According to PET-OMAD-S (machine-learned potential), HfGeSi₄N₈ in No. 160 (-1% biaxial strain in the (10-10) plane) has an E(ε) − E(0) of 3.338 meV atom⁻¹ and an average in-plane normal stress (+ tensile, − compressive) of -5.767 GPa.
According to RPBE, Li₂Be₂GeS in No. 99 (remark: doubtful) has an orientationally averaged electronic relative permittivity εr,∞ of 9.344.
According to PBE, t-lanthanum niobate (+0.75% biaxial strain in the (001) plane) (remark: doubtful) has a harmonic mean of the directional hole effective masses of 2.342 m0.
According to rVV10, AlBN₂ in No. 38 has a cell volume per atom of 11.5 Å³ per atom.
At the GFN1-xTB (tight binding) level, ordered Sn₀.₅Ge₀.₅ in No. 13 shows a cell volume per atom of 20.3 Å³ per atom.
At the WC level, Fe₂Ga in No. 65 shows an electronic DOS in a window of about ±0.4 eV centered on the Fermi energy of 0.870 states/eV per atom and a maximum site-projected spin moment of 1.858 Bohr magnetons.
At the r2SCAN level, a sheet of WS2 (+1.5% biaxial strain in its plane) shows a lowest zone-center optical phonon frequency (negative if imaginary) of 288.6 cm^-1.
According to PET-OMat-S (machine-learned potential), ordered Na₂Se₀.₂₅S₀.₇₅ in No. 221 has a lowest zone-center optical phonon frequency (negative if imaginary) of 94.83 cm^-1.
At the EAM (force field) level, NiAg₂Al₅ in No. 25 (+2.4% biaxial strain in the (001) plane, other dimensions held) (remark: doubtful: it relaxed to a cell whose proportions differ from the given one's by over 8%) shows an E(ε) − E(0) of 13.45 meV atom⁻¹ and an average in-plane normal stress (+ tensile, − compressive) of 5.124 GPa.
According to optB88-vdW, Cu₂PBr in No. 187 has a cell volume per atom of 21.5 Å³ per atom.
According to PET-OMat-S (machine-learned potential), Lu₂PdGa₈ in No. 123 has a formation energy from the elements of -0.48 eV atom⁻¹.
At the PBE level, SrMgSeTe in R3m (on the lattice of BaMgSeTe) (remark: without LO-TO splitting) shows a highest phonon wavenumber at q = 0 (without LO–TO splitting) of 206 cm^-1.
At the PBEsol level, TiRuO₄ in No. 14 (at 10 GPa) shows a total magnetic moment per atom of 0.07 Bohr magnetons per atom.
According to LAK, CoTi in No. 221 (on the lattice of CoFe) has an electronic DOS in a window of about ±0.2 eV centered on the Fermi energy of 0.553 states/eV per atom, a ⟨vF⟩ of 4.558 10⁵ m/s, a spin polarization near the Fermi level of 69.78 % and a maximum site-projected spin moment of 1.371 Bohr magnetons.
At the r2SCAN+D3(BJ) level, LiSbS₂ in No. 166 shows a formation energy from the elements of -0.82 eV atom⁻¹.
At the PBE+U level, HgCr2Al2O7 in C2/c shows a cell volume per atom of 13.9 Å³ per atom.
According to r2SCAN, NbCrC in P3m1 has a cell volume per atom of 11.9 Å³ per atom.
According to PBE, CoCuZn₄Hg₄ in No. 35 (-2.4% uniaxial strain along [100]) has a calculated energy gap of 0.00 eV.
At the PBE level, ordered Mg₀.₇₅Zn₀.₂₅O in No. 65 (-1.6% uniaxial strain along [010]) (remark: without LO-TO splitting) shows a highest phonon wavenumber at q = 0 (without LO–TO splitting) of 554 cm^-1.
At the PET-MAD-S 1.6 (machine-learned potential) level, rock-salt tin monotelluride shows a cell volume per atom of 32.6 Å³ per atom. When it is measured, the volume is 31.11 Å³/atom (diffraction).
According to CHGNet 0.3.0 (machine-learned potential), Ga₄AsN₃ in No. 215 has a cell volume per atom of 14.8 Å³ per atom.
According to PBE+U, SnSrTi₂O₆ in No. 99 (remark: doubtful: it relaxed to a cell whose proportions differ from the given one's by over 8%) has a calculated energy gap of 1.90 eV.
At the MACE-MPA-0 (machine-learned potential) level, SnNbGe₂ in No. 115 (remark: without LO-TO splitting) shows a highest phonon wavenumber at q = 0 (without LO–TO splitting) of 203 cm^-1.
According to SCAN, 3C-silicon carbide in No. 216 has a harmonic mean of the directional hole effective masses of 0.473 m0. In the lab, SiC (F-43m) shows a hole mass of 0.45 m_e (3C).